Simulation summary

| Crystal | Symmetry | System | experimental value | Functional | Remark | Result |
|---|---|---|---|---|---|---|
| (100)-oriented Cd3Hg2S3Se2 surface | C2, #5 | thickness t = 4.7 Å | - | HSEsol | - | calculated bandgap energy 2.85 eV |
| L12 Fe3Ge | - | - | ordered moment 2.2 μB (for Fe, magnetization and Mossbauer spectroscopy) | vdW-DF-cx | - | DOS within ~0.4 eV of EF 0.942 states/eV per atom; near-EF spin polarization -54.02 %; largest on-site spin moment 2.108 μB |
| Ti3Pd4In2 | P-3m1 | (10-10) surface, 7.7 Å film | - | HSE06 | - | DOS within ~0.2 eV of EF 0.485 states/eV per atom; near-EF spin polarization -2.40 %; largest on-site spin moment 1.007 μB |
| Al5AsSb4 | Imm2 | - | - | HSE06 | - | calculated maximum gap around the Fermi energy 1.570 eV; calculated energy separation between the highest filled and lowest empty states 1.570 eV |
| (110)-oriented Ti5Se4 surface | I4/m, #87 | thickness t = 13.6 Å | - | PBEsol | - | γ_surf 0.65 J/m^2 |
| Mn4CuS8 | F-43m | (001) surface, 4.6 Å film | - | PBEsol | not the ground state | magnetic moment 0.42 μ_B/atom |
| (100)-oriented Ca3HfZr2N6 surface | C2/m, #12 | thickness t = 7.0 Å | - | HSEsol | - | calculated minimum direct band gap 1.702 eV |
| MoCoNi2Si5 | I-4m2, #119 | - | - | r2SCAN | - | DOS within ~0.4 eV of EF 0.402 states/eV per atom |
| Ba2Pt4Cu5Au | Cmmm | - | - | PET-OMAD-S (machine-learned potential) | - | Voigt–Reuss–Hill shear modulus 41.82 GPa; polycrystalline Young's modulus (Hill) 111.5 GPa; maximum zone-centre phonon frequency ω_max of the modelled cell 237.2 cm⁻¹; enthalpy of mixing ΔH_mix from the P6/mmm end members BaPt2Au3 and BaPt2Cu3 -7.958 meV atom⁻¹; Voigt-Reuss-Hill Poisson ratio ν_VRH 0.333; polycrystalline longitudinal sound velocity 3.710 km s⁻¹ |
| ScZr4In | C2/m, #12 | niobium-on-scandium substitution (Nb_Sc), sublattice concentration 1/6 | - | HSE06 | - | ΔE_sub 0.92 eV |
| MnSe | P63mc | - | a = 4.12, c = 6.72 Å (diffraction); MnSe (cubic, Fm-3m): density 5.35 g/cm³ | HSE06 | not the ground state | a-axis lattice constant 4.233 Å; lattice parameter c 6.822 Å; ρ_calc 4.200 g/cc; average nearest-neighbour interatomic distance 2.579 Å; separation of the closest pair of atoms 2.579 Å |
| Sr2MgIn2 | P4/mbm | - | - | HISS | - | DOS within ~0.2 eV of EF 0.550 states/eV per atom |
| Ca2TiPt3Si4 | P-4m2, #115 | neutral silicon interstitial (Si_i), 30 atoms per supercell | - | HSE06 | - | DOS within ~0.4 eV of EF 0.345 states/eV per atom |
| Zn2GeO4 (zinc germanate) | R-3, #148 | neutral germanium monovacancy (V_Ge), 42 atoms per supercell | - | LDA | - | total magnetic moment per cell 2 μB; largest on-site spin moment 0.801 μB |
| Ta4WMo | P4/mmm, #123 | - | - | PET-MAD-S 1.6 (machine-learned potential) | - | C44 72.81 GPa; Voigt-Reuss-Hill Poisson ratio ν_VRH 0.320; polycrystalline longitudinal sound velocity 3.979 km s⁻¹; polycrystalline transverse sound velocity 2.047 km s⁻¹; θD^el 263.9 K |
| (100)-oriented BaGaSbF surface | P4/nmm, #129 | thickness t = 9.6 Å | - | r2SCAN | - | calculated minimum direct band gap 0.811 eV |
| (100)-oriented Y2Cu2Ga surface | C2/c, #15 | thickness t = 9.1 Å | - | optPBE-vdW | - | work function 3.08 eV |
| Sr3In8Sn3 | C2/m, #12 | neutral tin monovacancy (V_Sn) (10-fold site), 28 atoms per supercell | - | PBEsol | - | DOS within ~0.4 eV of EF 0.417 states/eV per atom |
| (11-20)-oriented KIrS2 surface | R-3m, #166 | thickness t = 9.3 Å | - | mBEEF | - | electron affinity 3.15 eV |
| Zr3AuC | Cmcm | neutral H interstitial, 30-atom cell, from the pure elements | - | SG4 | doubtful: it includes the strain energy of another functional's geometry | defect formation energy -0.91 eV |
| ZrAu3 | Pmmn, #59 | - | - | r2SCAN | - | DOS within ~0.4 eV of EF 0.439 states/eV per atom |
| L10 NiMn | P4/mmm | - | - | mBEEF | - | DOS within ~0.4 eV of EF 0.489 states/eV per atom; near-EF spin polarization -37.12 %; largest on-site spin moment 3.825 μB |
| Pb4Sn4Se2Te5S | C2/m | - | - | PBEsol | - | bulk modulus B 49 GPa |
| CaCu2As2 | P-3m1 | Si substituting for As, 1 in 18 | - | PET-MAD-S 1.6 (machine-learned potential) | - | ΔE_sub 1.12 eV |
| (100)-oriented WMo3C4 surface | Pmn21, #31 | thickness t = 4.3 Å | - | HSE06 | doubtful: it includes the strain energy of another functional's geometry | γ_surf 3.92 J/m^2 |
| Sn7SiC4Ge4 | Cm, #8 | - | - | PET-MAD-S 1.6 (machine-learned potential) | - | cell volume per atom 20.8 A^3/atom |
| Pt2STe3 | C2/m | - | - | rVV10 | - | DOS within ~0.4 eV of EF 0.328 states/eV per atom |
| Sc5SbBi4 | Immm, #71 | neutral scandium monovacancy (V_Sc) (site 2 of 3), 30 atoms per supercell | - | LDA | - | DOS within ~0.4 eV of EF 0.376 states/eV per atom |
| (10-10)-oriented MgScPd4Ga2 surface | R-3m, #166 | thickness t = 6.4 Å | - | PBEsol | - | DOS within ~0.2 eV of EF 0.512 states/eV per atom |
| SiSn | Fmmm, #69 | neutral tin-on-silicon antisite defect (Sn_Si), 48 atoms per supercell | - | optB86b-vdW | - | DOS within ~0.4 eV of EF 0.144 states/eV per atom |
| (100)-oriented CsLiMgS2 surface | I-4m2, #119 | thickness t = 8.3 Å | - | PBEsol | - | VBM depth below vacuum 5.13 eV |
| (100)-oriented LuCuCoP2 surface | I-4m2, #119 | thickness t = 7.5 Å | - | MACE-MPA-0 (machine-learned potential) | - | γ_surf 1.30 J/m^2 |